When tetragonal V₂FeAu [P4/mmm, No. 123] is calculated with GGA-PBE, the N(E) within ~0.2 eV of EF is 1.367 states/eV per atom, the Fermi velocity averaged over the Fermi surface is 2.472 10⁵ m/s, the electron spin polarization in an energy window around EF is 16.90 % and the maximum local spin moment is 1.196 μ_B.

We ran GGA-PBE on tetragonal TiGe [P4/nmm, No. 129] and found that its N(E) within ~0.2 eV of EF is 0.641 states/eV per atom.

We ran GGA-PBE on cubic TiWCo₄ [F-43m, No. 216] and found that its N(E) within ~0.2 eV of EF is 1.594 states/eV per atom, its electron spin polarization in an energy window around EF is -16.14 % and its maximum local spin moment is 0.408 μ_B.

When HgZn3S3Se [P3m1] is calculated with r²SCAN, the average volume per atom is 21.8 Å³/atom.

We ran HSE06@PBE on rhombohedral ordered Al₁.₅Ga₀.₅O₃ [R3, No. 146] and found that its calculated smallest direct gap is 6.710 eV. As measured, Al1.5Ga0.5O3 (alloy, R-3c) has a band gap of 7.88 eV (film, XPS energy-loss onset).

We ran revTPSS on orthorhombic LuYZrTa [Pmm2, No. 25] and found that its calculated band-gap energy is 0.00 eV.

We ran LDA on rock-salt TaC [Fm-3m] and found that its bulk modulus K is 360 GPa. In the lab, it shows a bulk modulus of 344 GPa (room-temperature experiment of Brown et al. 1966).

We ran GGA-PBEsol on monoclinic Ti₃SiS₈ [C2/m, No. 12] and found that its formation enthalpy is -1.03 eV/atom.

We ran r2SCAN+rVV10 on orthorhombic tungstyl chloride (WO₂Cl₂) [Pmc2₁, No. 26] (-2% [100] uniaxial strain) (remark: doubtful) and found that its electron effective mass m* is 0.67 m_0.

When rhombohedral ordered Mg₀.₅Zn₀.₅O [R-3m, No. 166] (-2% [1-100] uniaxial strain) is calculated with GGA-PBEsol, the calculated band-gap energy is 2.53 eV. Experimentally, Mg0.5Zn0.5O (alloy) has a band gap of 4.5 eV (film).

When TiTaGe2Si2 [F222] (-0.8% biaxial strain in the (001) plane) is calculated with LDA, the N(E) within ~0.2 eV of EF is 0.266 states/eV per atom, the energy difference ΔE with respect to the unstrained lattice is 2.018 meV per atom and the mean biaxial stress (tension positive) is -2.834 GPa.

When a two-dimensional crystal of lead monoselenide (PbSe) (-2% equibiaxial in-plane strain) is calculated with LDA (remark: without LO-TO splitting), the highest-frequency Γ mode without LO–TO splitting is 167 cm^-1.

We ran HSE06@PBE on Mg2CdZnS4 [P4mm] and found that its calculated band-gap energy is 1.47 eV.

We ran GGA-PBE on cubic strontium titanium trioxide [Pm-3m, No. 221] (-1% equibiaxial strain in (110)) and found that its energy difference ΔE with respect to the unstrained lattice is 2.965 meV per atom and its mean biaxial stress (tension positive) is -3.672 GPa.

When ScMnNi2P2 [Pmn21] is calculated with SevenNet-0 (machine-learned potential), the bulk modulus K is 143 GPa.

We ran HSE06@PBE on cubic barium selenate (BaSeO₄) [F-43m, No. 216] (external pressure of 10 GPa) and found that its calculated band-gap energy is 5.46 eV.